When rocksalt manganese monoxide (space group Fm-3m) is calculated with SCAN, the site-resolved spin magnetic moment of Mn is 4.17 μB. As measured, MnO (Fm-3m) has an ordered moment of 4.58 μB (for Mn).
We ran LAK on Ag2GeS3 (space group Cmc2_1) and found that its V/N is 23.9 Å³ per atom. Experiment gives it a volume of 22.06 Å³/atom (diffraction).
We ran PBE+U on scacchite (MnCl2) (space group R-3m) and found that its E_form is -1.66 eV per atom. When it is measured, the formation enthalpy is -481.3 kJ/mol (hexagonal).
When hcp scandium is calculated with vdW-DF-cx, the V/N is 23.7 Å³ per atom. Experimentally, Sc (P63/mmc) has a volume of 25.00 Å³/atom (diffraction).
When molybdenum tribromide (space group Pmmn) is calculated with SCAN, the E_form is -0.76 eV per atom. In experiments on MoBr3 (phase not stated), the formation enthalpy is -283.7 kJ/mol (298.15 K, equilibrium measurements).
We ran LDA on high-temperature Ru2Ge3 and found that its a is 5.671 angstrom and its c-axis length is 9.172 angstrom. In experiments on Ru2Ge3 (P-4c2), a = 5.67, c = 9.184 Å (diffraction).
We ran rVV10 on barium magnesium fluoride (space group Cmc2_1) and found that its V/N is 14.8 Å³ per atom. Experimentally, BaMgF4 (Cmc21) has a volume of 14.44 Å³/atom (100 K, diffraction).
We ran PBE0 on B20 iron germanide (remark: in its own antiferromagnetic order) and found that its magnetization M is 0.00 μB/atom. Measurements on it find a saturation moment per atom of 0.5 μB (cubic B20).
When alpha-aluminium oxyhydroxide is calculated with PET-OMat, Reuss's bound at 300 K, on a structure that the potential relaxed and DFT didn't, the bulk elastic modulus is 133 GPa. Experiment gives it a bulk modulus of 145.3 GPa (ultrasonics by Haussühl).
When ottemannite tin sesquisulfide (space group Pnma) is calculated with r2SCAN+D3, the calculated electronic band gap is 0.85 eV. In the lab, it shows a band gap of 1.1 eV.
When dwornikite (NiSO4·H2O) is calculated with revPBE (remark: in its own antiferromagnetic order), the magnetization M is 0.00 μB/atom.
When empressite (AgTe) is calculated with rVV10 (remark: it relaxed far from the starting structure), the a is 20.332 angstrom, the b lattice parameter is 9.079 angstrom and the c-axis length is 4.809 angstrom. When AgTe (Pnma) is measured, a = 20.1, b = 8.882, c = 4.614 Å (diffraction, on the paper's own axes).
When YCd4O(BO3)3 (space group Cm) (at the r²SCAN equilibrium geometry) is calculated with evGW0, the calculated electronic band gap is 4.60 eV.
When rock-salt CrN (space group Fm-3m) is calculated with vdW-DF2, the polycrystalline shear modulus G is 143 GPa, the polycrystalline elastic modulus E is 351 GPa and the effective isotropic Poisson ratio is 0.230. In experiments on it, the Young's modulus is 400 GPa (298 K). In experiments on CrN (Fm-3m), the Poisson's ratio is 0.22 (film).
We ran RPA on GdNi (space group Cmcm) (at the r²SCAN equilibrium geometry) and found that its E_form is -0.37 eV per atom. In the lab, GdNi (Cmcm) shows a formation enthalpy of -60 kJ/mol, or -0.31 eV per atom (by direct synthesis calorimetry).
When Nd3Ni13B2 (space group P6/mmm) is calculated with vdW-DF2, the a is 5.173 angstrom and the c-axis length is 11.210 angstrom. As measured, it has a = 5.026, c = 10.959 Å (298 K).
We ran rVV10 on strontium thiogallate (space group Fddd) and found that its E_form is -1.23 eV per atom.
When rhombohedral CsGeBr3 (space group R3m) (on the r2SCAN+rVV10 structure) is calculated with HSE06, the calculated electronic band gap is 1.53 eV.
We ran DD-RSH-CAM with spin-orbit coupling on tetragonal scheelite BVO (space group I4_1/a) (at the r²SCAN equilibrium geometry) and found that its calculated smallest valence-to-conduction band separation at the same k-point is 3.80 eV.
We ran RPBE on B2 ruthenium aluminide (space group Pm-3m) and found that its V/N is 13.8 Å³ per atom. Measurements on it find a volume of 13.39 Å³/atom (diffraction).
When Ba3Tb2P4S16 (space group Pbcn) is calculated with PBE+D3, the a is 18.969 angstrom, the b lattice parameter is 10.204 angstrom and the c-axis length is 12.553 angstrom. In experiments on it, a = 19.113, b = 10.261, c = 12.616 Å (293 K, diffraction, on the paper's own axes).
We ran BEEF-vdW on galena (lead(II) sulfide) (space group Fm-3m) and found that its E_form is -0.59 eV per atom. Measurements on PbS (Fm-3m) find a formation enthalpy of -100.4 kJ/mol (298 K).
When Heusler Mn2VAl (space group Fm-3m) is calculated with HSE06+D3, the site-resolved spin magnetic moment of Mn is 3.78 μB and the site-resolved spin magnetic moment of V is 2.40 μB. Experiment gives it an ordered moment of 1.5 μB (L21, for Mn, 298 K, neutron powder diffraction) and an ordered moment of 0.9 μB (for V, by neutron diffraction).
We ran r2SCAN0 on kyawthuite (BiSbO4) (space group C2/c) (remark: without LO-TO splitting) and found that its highest phonon wavenumber at q = 0 (without LO–TO splitting) is 835 cm-1. Experimentally, BiSbO4 (C2/c) has a highest zone-centre phonon of 783 cm⁻¹ (powder, Raman).
When lithium gallium sulfide (space group Pna2_1) is calculated with AM05, the calculated smallest valence-to-conduction band separation at the same k-point is 3.10 eV. In the lab, LiGaS2 (Pna21) shows a band gap of 4.15 eV (orthorhombic Pna21, single crystal, optical absorption).
When rocksalt barium telluride (space group Fm-3m) is calculated with AM05, the V/N is 42.6 Å³ per atom. As measured, it has a volume of 42.62 Å³/atom (diffraction).
When NaCl-type sodium iodide is calculated with r²SCAN, the V/N is 33.7 Å³ per atom. In experiments on it, the volume is 33.90 Å³/atom (diffraction).
When orthorhombic heptachromium tricarbide is calculated with HSE06, the calculated electronic band gap is 0.08 eV. Experimentally, Cr7C3 (phase not stated) has a band gap of 0 eV (metallic, no gap).
We ran r²SCAN on cubic Laves phase GdAl2 and found that its a is 7.883 angstrom. Measurements on GdAl2 (Fd-3m) find a = 7.9 Å (powder).
When livingstonite HgSb4S8 is calculated with LDA (remark: of the electrons alone, at long wavelengths), the index of refraction (n) is 3.79 and the birefringence is 0.600.
When Ti4O7 (space group P-1) is calculated with BLYP, the magnetization M is 0.08 μB/atom.
We ran BEEF-vdW on orthorhombic zinc germanium nitride (space group Pna2_1) and found that its V/N is 11.9 Å³ per atom. As measured, it has a volume of 11.40 Å³/atom (diffraction).